Computed values

Ni3 Pd1 Si4 (space group Pm), +1.2% uniaxial strain parallel to [001] by PBEsol => calculated band gap 0.00 eV
Pt1 Se4 Zr1 (space group P2/m), applied [001]–[010] shear of +1.12% by PBE+D3(BJ) => mean distance to the nearest neighbour 2.583 Å, shortest distance from Zr to its first shell of neighbours 2.663 Å, longest distance from Zr to its first shell of neighbours 2.687 Å
Co9 Lu1 Mg2 (space group P6$_3$/mmc) by PBE => largest spin moment on one atom 1.540 μB
As1 Ga2 In1 P2 (space group P3m1) by PBEsol => energy of formation -0.29 eV/atom
Ca1 O6 Sc2 Zr1 (space group R3) by HSE06 => calculated smallest direct gap 6.139 eV
Mo3 O12 W1 (space group Pm), applied [010]–[100] shear of +2.25% by rev-vdW-DF2 => mean electron mass 0.88 m_e
Ge1 Mg2 O6 Sn1 (space group R3) by PBE => hole mass (harmonic mean over directions) 1.992 m_e
Ca1 F4 Pb1 (space group R-3m), ε$_{biax}$ = +1% in the (0001) plane by WC => volume 15.2 Å³/atom
wurtzite aluminum nitride (space group P6$_3$mc) by PBEsol => mean electronic relative permittivity 4.568; vs experiment: electronic permittivity = 4.6
LaAgAl3 (space group I4mm) by PBE (remark: without LO-TO splitting) => top optical phonon 323 cm-1
Fe1 Nb1 O2 Se2 (space group P2/m), spin polarisation off by rev-vdW-DF2 => energy relative to the ferromagnetic start 33.89 meV per Fe atom
Ga3 In1 O6 (space group R-3), R-3 configuration, 12% heteroatomic pairs by PBEsol => energy relative to the R3 order 2.430 meV/atom
Ga1 In1 N2 (space group P3m1), using the InAlN$_2$ cell parameters by HSEsol => calculated band gap 1.54 eV; vs experiment: In0.5Ga0.5N (alloy, wurtzite, P63mc): band gap = 1.75 eV (film, 295 K, optical absorption)
2H-SiGe, under an applied pressure of 2 GPa by PBEsol => volume 20.9 Å³/atom
Bi1 Li3 S3 (space group R3c), under an applied pressure of 20 GPa by PBEsol => change in volume -27.77 %
C2 Nb1 Ta1 (space group P-6m2), ε$_{biax}$ = +1.6% in the (0001) plane by r2SCAN => volume 13.5 Å³/atom
C3 Ta2 Ti1 (space group P-3m1), using the Ta$_2$VC$_3$ cell parameters by PBE => mean distance to the nearest neighbour 2.186 Å, mean distance from the Ti site to its 6 nearest neighbours 2.172 Å
Na2FBr (space group R-3m) by PET-MAD-S 1.6 (machine-learned potential) => volume 18.7 Å³/atom
Hf1 Ni2 V1 (space group P4/mmm) by PBEsol => density of states at the Fermi level 1.397 states/eV per atom, mean Fermi velocity 2.478 10⁵ m/s
Ga1 In3 P1 Sb3 (space group Pmm2) by PBE => calculated band gap 0.00 eV
Mo1 W1 (space group Pmmm), ε$_{biax}$ = -1.5% in the (100) plane by PBEsol => lattice constant a 3.177 Å, lattice constant b 4.380 Å, lattice constant c 8.764 Å, density 15.24 g/cm³, mean distance to the nearest neighbour 2.705 Å, shortest distance from W to its first shell of neighbours 2.704 Å
SnSi2Ge3 (space group P3m1), -0.8% biaxial strain in the (11-20) plane by PBE => energy relative to the unstrained cell 1.523 meV/atom, mean in-plane stress, positive in tension -1.151 GPa
zinc silicon nitride (space group R3m), ε$_{biax}$ = +1.2% in the (0001) plane by PET-OMat-S+D3(BJ) (machine-learned potential) => lowest optical phonon at the zone centre (negative if imaginary) 173.6 cm⁻¹
Ag1 Sb1 Se1 Te1 (space group P3m1) by PBE0 (remark: doubtful: the step to a band edge, which was taken from another method's bands, may not hold here) => calculated band gap 1.07 eV